hexagonal Si$_{3}$As$_{3}$N (space group P6$_{3}$/m) / PET-MAD-S 1.6 (machine-learned potential) / ΔE$_{f}$: -0.1 eV/atom
orthorhombic BaCO$_{3}$ (001) (space group Pnma), thickness t = 13.3 Å / DFT (LDA) / ionization potential: 4.4 eV
Ba4O12SbScTa2 (space group P4/mmm) / HSEsol / calculated E$_{gap}$: 0.0 eV
intermetallic Mo$_{2}$Fe, slab cut parallel to the (001) plane, ≈13-Å-thick layer, film plane {110} in the underlying cubic frame, outermost Mo exchanged for Re / optB86b-vdW / electronic DOS in a window of about ±0.2 eV centered on the Fermi energy: 1.035 states/eV per atom / spin polarisation in the vicinity of the Fermi level: -2.46 % / largest on-site spin moment: 2.230 μB
orthorhombic ordered GeS$_{0.5}$Se$_{0.5}$ (space group Pmn2$_{1}$), neutral selenium antisite on the sulfur site, supercell size: 32 atoms, reference: pure elements / PET-OMat-S (machine-learned potential) (remark: doubtful: it includes the strain energy of another functional's geometry) / formation energy E$_{f}$: 0.1 eV
rhombohedral RbSbF$_{6}$ (space group R-3) / DFT-PBEsol / a: 7.684 angstrom / cell length c: 7.740 angstrom; vs experimental value: a = 7.67 Å (single crystal, single-crystal X-ray diffraction)
C, substitutional boron in a sheet, 12.5% B-doped, at an in-plane biaxial strain of +2% / DFT-r2SCAN / calculated electronic gap between occupied and empty levels: 0.000 eV
monoclinic ordered Hf$_{0.5}$Ti$_{0.5}$O$_{2}$ (100) (space group C2/m), thickness t = 5.1 Å / DFT-PBEsol / ionization potential: 6.0 eV
Si3GeC4 (space group P-43m) / DFT-PBE / calculated E$_{gap}$: 1.6 eV
orthorhombic intermetallic TiPtNiAl$_{3}$ (space group Amm2) / DFT-PBE / electronic DOS in a window of about ±0.4 eV centered on the Fermi energy: 0.531 states/eV per atom
trigonal Ag$_{2}$VAlO$_{4}$ (silver vanadium aluminum oxide) (space group P-3m1), neutral native oxygen interstitial, 32-atom supercell / DFT-PBE / largest atomic shift in the host crystal: 0.320 angstrom
monoclinic SnGe$_{2}$Si$_{3}$N$_{8}$ (space group C2), gallium on the silicon site (site 2 of 2), 1-in-6 replacement / PET-OMat-S (machine-learned potential) / ΔE$_{sub}$: 2.8 eV
tetragonal ordered Cs$_{0.5}$K$_{0.5}$Cl (space group P4/mmm) / DFT (LDA) / G$_{H}$: 14.77 GPa / VRH-averaged elastic modulus E: 37.25 GPa / maximum zone-centre phonon frequency ω$_{max}$ of the modelled cell: 171.5 cm^-1 / Poisson's ratio (Voigt–Reuss–Hill average): 0.261 / aggregate compressional wave velocity V$_{P}$: 3.578 km/s / transverse sound velocity v$_{t}$ of the polycrystalline aggregate: 2.033 km/s
Si3GeSn2 (space group P3m1), (11-20) surface, 6.3 Å film, hydrogen-capped / DFT-PBE / ionization potential: 4.7 eV
orthorhombic intermetallic CoCuAl$_{2}$ (100) (space group Pmn2$_{1}$), thickness t = 8.3 Å / PET-OMat-S (machine-learned potential) / surface energy per unit area: 1.4 J m-2
orthorhombic In$_{4}$Ga$_{4}$Se$_{6}$TeS (space group Amm2) / DFT-PBEsol / ΔE$_{f}$: -0.4 eV/atom
rhombohedral Al$_{7}$Te$_{10}$ (aluminum telluride) (space group R32) / PBE0@PBE / calculated largest spacing between adjacent energy levels near the Fermi level: 2.910 eV / calculated electronic gap between occupied and empty levels: 2.910 eV
orthorhombic NbTi$_{3}$O$_{8}$ (niobium titanium oxide) (space group Cmmm), neutral titanium monovacancy (site 2 of 2), 24-atom supercell / DFT-PBEsol (remark: doubtful: the average over energy may be far from the value at the Fermi level itself, and can even change the other way) / electronic DOS in a window of about ±0.4 eV centered on the Fermi energy: 0.515 states/eV per atom
orthorhombic intermetallic W$_{2}$Mo (100) (space group Cmmm), thickness t = 9.0 Å / DFT-r2SCAN (remark: doubtful: it includes the strain energy of another functional's geometry) / surface energy per unit area: 3.4 J m-2
tetragonal Hf$_{2}$Ti$_{6}$CN$_{7}$ (space group I4/mmm), lead on the titanium site (next to 1 C and 5 N), 1-in-12 replacement / DFT-r2SCAN / electronic DOS in a window of about ±0.4 eV centered on the Fermi energy: 0.383 states/eV per atom
tetragonal Sr$_{2}$Pd$_{4}$As$_{2}$SbP (space group P4mm) / DFT-r2SCAN / electronic DOS in a window of about ±0.4 eV centered on the Fermi energy: 0.392 states/eV per atom
monoclinic Hf$_{4}$SiCN$_{2}$ (space group C2/m) / revPBE / electronic DOS in a window of about ±0.4 eV centered on the Fermi energy: 0.319 states/eV per atom
A15 Ti$_{3}$Ir (space group Pm-3n), neutral titanium monovacancy, 32-atom supercell / DFT-r2SCAN / electronic DOS in a window of about ±0.4 eV centered on the Fermi energy: 1.215 states/eV per atom
CsCl-type CoSi / DFT (LDA) / electronic DOS in a window of about ±0.4 eV centered on the Fermi energy: 0.677 states/eV per atom / spin polarisation in the vicinity of the Fermi level: -33.94 % / largest on-site spin moment: 0.527 μB
SrEuMg4Sb4 (space group P2/m), Ge substituting for Sb (site 1 of 2), 12.5% Ge / DFT-PBEsol / a: 7.567 angstrom / b-axis lattice constant: 4.646 angstrom / cell length c: 8.061 angstrom / mean dopant–neighbour distance over the 4 closest atoms: 2.711 angstrom / volume change per atom: -2.322 %
hexagonal TaP (tantalum phosphide) (space group P-6m2), (11-20) face, thickness t = 16.4 Å / SCAN (remark: doubtful: it includes the strain energy of another functional's geometry) / surface energy per unit area: 2.8 J m-2
rock-salt CaTe (space group Fm-3m), (110) surface, 8.9 Å film / LAK / electron affinity (EA): 2.6 eV; vs experimental value: CaTe (Fm-3m): electron affinity 3.53 eV (temperature dependence of conductivity and thermionic emission)
monoclinic intermetallic Ru$_{3}$Rh$_{2}$Al$_{5}$ (space group C2/m) / SevenNet-l3i5 (machine-learned potential) / ΔE$_{f}$: -0.9 eV/atom
monoclinic K$_{4}$Ta$_{2}$Sb$_{2}$O$_{11}$N (space group Pm), dopants far apart / B3LYP (remark: doubtful) / calculated largest spacing between adjacent energy levels near the Fermi level: 2.083 eV
tetragonal SrMgSe$_{2}$ (strontium magnesium selenide) (space group P4/mmm) / DFT-r2SCAN / calculated minimum direct band gap: 1.544 eV
rhombohedral ordered SnSe$_{1.75}$S$_{0.25}$ (space group R3m) / PET-OMAD-S (machine-learned potential) / transverse sound velocity v$_{t}$ of the polycrystalline aggregate: 2.026 km/s / θ$_{D}$ from the mean sound velocity: 226.5 K
diamond cubic Si (space group Fd-3m) / DFT-HSE06 / calculated E$_{gap}$: 1.2 eV; vs experimental value: band gap 1.1 eV (diamond structure, 0 K)